Computed values

1. ScZr5N8 in C2/m: DFT (r2SCAN) G 102 GPa, Young modulus 257 GPa
2. YAgPoO in P4/nmm: DFT (r2SCAN) G 36 GPa, Young modulus 92 GPa
3. Hf4V2O in Fd-3m: DFT (r2SCAN) G 69 GPa, Young modulus 174 GPa
4. Zr2FeNiSb2 in I-42d: r2SCAN+rVV10 G 83 GPa, Young modulus 210 GPa
5. Lu3BiS6 in C2/m: r2SCAN+rVV10 G 20 GPa, Young modulus 50 GPa
6. Sc5Ru3 in P4/mmm: DFT (r2SCAN) G 48 GPa, Young modulus 123 GPa
7. bismuthinite (Bi2S3) in Pnma: DFT (r2SCAN) G 13 GPa, Young modulus 33 GPa [experimental value: Young's modulus = 41.5 GPa]
8. CrO2 (chromium dioxide) in Pbca: DFT (r2SCAN) G 107 GPa, Young modulus 277 GPa